formula, space group, system, lab value, theory, remark, calculated VBM–CBM gap [eV]
CuAu-ordered In0.5Ga0.5P, "P-4m2, #115", -, "In0.5Ga0.5P (alloy, F-43m): band gap 1.9 eV (298 K, direct, disordered, lattice-matched to GaAs, spectroscopic ellipsometry)", PBE, -, 0.76
SSiZr, "P4/nmm, #129", at 6 gigapascals, "SSiZr (tetragonal layered, P4/nmm) at ambient pressure: band gap 0 eV (metallic, no gap)", HSE03, -, 0.00
Br2Fe2O5Sr3, "I4/mmm, #139", -, -, optB88-vdW, not the ground state, 0.00
CSi9, "I-4, #82", -, -, GLLB-SC, -, 1.36